Computed values

Q: What does a learned potential, harmonic, on a structure that the potential relaxed and DFT didn't give for Li2NiIrH6 (Fm-3m) (element: H)?
A: The lowest zone-center optical phonon frequency (MLIP, imaginary shown as negative) is -195 cm-1, the highest Γ-point phonon frequency without LO-TO splitting (machine-learning potential) is 2152 cm-1, the lowest phonon frequency at cell-doubling wavevectors from a machine-learning potential (negative if imaginary) is -185 cm-1, the largest imaginary phonon frequency from a machine-learning potential (given as negative, 0 if none) is -195 cm-1 and the maximum phonon frequency (machine-learning potential) is 2153 cm-1.

Task: estimate the a learned potential, harmonic, on a structure that the potential relaxed and DFT didn't result for PbS (lead sulfide) (P2$_1$3).
Answer: lowest zone-center optical phonon frequency (MLIP, imaginary shown as negative) 7 cm-1 and highest Γ-point phonon frequency without LO-TO splitting (machine-learning potential) 264 cm-1
When PbS (Fm-3m) is measured, the highest zone-centre phonon is 65.04 cm⁻¹ (300 K, zone-centre TO phonon).